Simulation summary

GeNiPt3Si3 [Pm], [001]–[010] shear strain: +0.75%
functional: MACE-MPA-0 (machine-learned potential)
total energy per atom referenced to zero strain: 0.164 meV/atom
shearing stress: 0.467 GPa

Ba2O8Pt3Zr2 [I4/mmm]
functional: DFT (PBEsol)
calculated bandgap: 0.00 eV

Cd3MnSe4 [Pmm2]
functional: r2SCAN meta-GGA
heat of formation: -0.81 eV/atom

GeSi [Pm], uniaxial [001] strain of -2%
functional: HSEsol
calculated lowest direct bandgap: 0.861 eV

AgAl [Cmmm]
functional: r2SCAN meta-GGA
lattice parameter a: 2.884 Å
cell length b: 5.046 Å
lattice parameter c: 4.601 Å
calculated density: 6.687 g/cc
average distance from each atom to its closest neighbor: 2.715 Å
min. NN distance for Ag: 2.715 Å

S4SnTa, two-dimensional crystal
functional: r2SCAN meta-GGA
E_vac − EF: 5.54 eV

Co3GeSnS2 [R-3m], -1% biaxial strain in the (0001) plane
functional: DFT (PBEsol)
cell volume per atom: 13.8 Å³/atom

C2Hf3N2Zr [C2/m], -1.2% biaxial strain parallel to (001)
functional: DFT (PBE)
cell volume per atom: 12.0 Å³/atom

GeMgO2 [Cmc21], uniaxial [010] strain of +1.5%
functional: r²SCAN+rVV10
hole effective mass (harmonic mean over directions): 1.047 m₀

hcp Mg [P63/mmc], -1.2% biaxial strain in the (11-20) plane
functional: DFT (PBE)
near-Fermi-level density of states (DOS, window half-width ≈ 0.2 eV): 0.373 states/eV per atom
⟨vF⟩: 10.30 10⁵ m/s
total energy per atom referenced to zero strain: 1.883 meV/atom
average in-plane stress (tensile positive): -1.040 GPa

O3SnZn [R32], +1.2% biaxial strain parallel to (0001)
functional: PET-OMAD-S (machine-learned potential)
total energy per atom referenced to zero strain: 3.223 meV/atom
average in-plane stress (tensile positive): 3.743 GPa

F4GaK [I-4m2]
functional: HSE06@PBE
calculated lowest direct bandgap: 7.508 eV

CdO3Sn [C2/m], +2% biaxial strain parallel to (001)
functional: DFT (PBE)
calculated bandgap: 0.45 eV
experiment: unstrained CdO3Sn (Pnma): band gap 3.0 eV (powder)

CoCuZr2 [Pm], uniaxial [001] strain of +0.75%
functional: SevenNet-l3i5 (machine-learned potential)
total energy per atom referenced to zero strain: 0.120 meV/atom
uniaxial stress σ (positive in tension): 0.304 GPa

ZrSe3 [P21/m]
functional: rVV10
calculated bandgap: 0.34 eV
experiment: optical gap 1.2 eV (ZrSe3 type, optical absorption)

Ba4HfO6 [R-3c], +1% uniaxial strain along [0001]
functional: DFT (PBEsol)
average lateral strain: -0.248 %

Hf2O6PbSr [P4/mmm]
functional: optB88-vdW
cell volume per atom: 14.2 Å³/atom

CS2Ti2 [I4/mmm]
functional: DFT-LDA
cell volume per atom: 16.5 Å³/atom

O6PbSrTi2 [P4/mmm]
functional: DFT (PBE)
lowest zone-center optical phonon frequency (negative if imaginary): -162.2 1/cm
average electronic part of the relative permittivity: 7.327
mean long-wavelength refractive index: 2.707
experiment: Pb0.5Sr0.5TiO3 (alloy): refractive index 2.27 (film, at 532 nm)

Heusler MnNi2Sn [Fm-3m]
functional: DFT (PBEsol)
cell volume per atom: 13.2 Å³/atom
experiment: volume 13.85 Å³/atom (diffraction)

GeHfO8Si2 [I-4m2], -3% biaxial strain parallel to (001)
functional: DFT (PBEsol)
remark: doubtful
total energy per atom referenced to zero strain: 22.74 meV/atom

AgCoSi2 [Pmn21]
functional: AM05
calculated bandgap: 0.00 eV

Sb2SeTe2, two-dimensional crystal
functional: DFT (PBEsol)
remark: doubtful
electron affinity: 4.67 eV

W [Im-3m]
functional: DFT-LDA
bulk modulus B: 348 GPa
experiment: bulk modulus 310.6 GPa (single crystal, 298 K, ultrasonic pulse superposition)